Crystal, Space group, System, lab value, Method, Remark, Result
F, "R3̄m, No. 166", at 4 gigapascals, -, vdW-DF2, -, volume 12 Å³ per atom
SiO₂, "P2₁/c, No. 14", -2.25% (100) biaxial strain, "SiO2 (amorphous): electron mass = 0.5 m_e (film, tunnelling effective mass, thermally grown thin oxide, Fowler-Nordheim tunnelling)", PBEsol, -, mean electron effective mass 0.56 electron masses
Sn₃MgN₄, "Pm3̄m, No. 221", -, -, PET-OMat-S (machine-learned potential), -, longitudinal speed of sound in a polycrystal 5.909 km/s; transverse speed of sound in a polycrystal 3.438 km/s; elastic Debye temperature 482.6 K
S, "P2₁/c, No. 14", -, -, r2SCAN+D3(BJ), -, mean electron effective mass 1.50 electron masses
Ge₃Bi₆SbAs₂, "C2/m, No. 12", -, -, PET-MAD-S 1.6 (machine-learned potential), -, lowest optical phonon at the zone centre (negative if imaginary) -112.7 cm⁻¹
HgGa4As4Se, R3m, -, -, SCAN, doubtful: the gap is so narrow that the bands may be inverted, hole mass (harmonic mean over directions) 0.058 m_e
CrNbHfN₃, "C2/m, No. 12", -, -, PBEsol, not the ground state, density of states within about 0.4 eV of the Fermi level 0.434 states/eV per atom; spin polarisation near the Fermi level 3.47 %; highest zone-centre vibration of the computed cell 679.5 cm⁻¹; largest spin moment on one atom 2.056 μB; energy relative to the Imm2 order -8.062 meV/atom
Sn₄Ca₂Ba, "Immm, No. 71", -, -, PBEsol, -, formation energy -0.6 eV per atom
GaAlNAs, P3m1, -, -, OFR2, -, volume 16 Å³ per atom
L21 FeCo₂Si, -, -, -, PBEsol+SOC, -, computed band gap 0.0 eV
cubic perovskite URbO₃, -, -, "formation enthalpy = -1521 kJ/mol (298.15 K, solution calorimetry)", TM, -, formation energy -3.0 eV per atom
PbTiScN, "P6̄m2, No. 187", -, -, MACE-MPA-0 (machine-learned potential), -, bulk modulus 88 GPa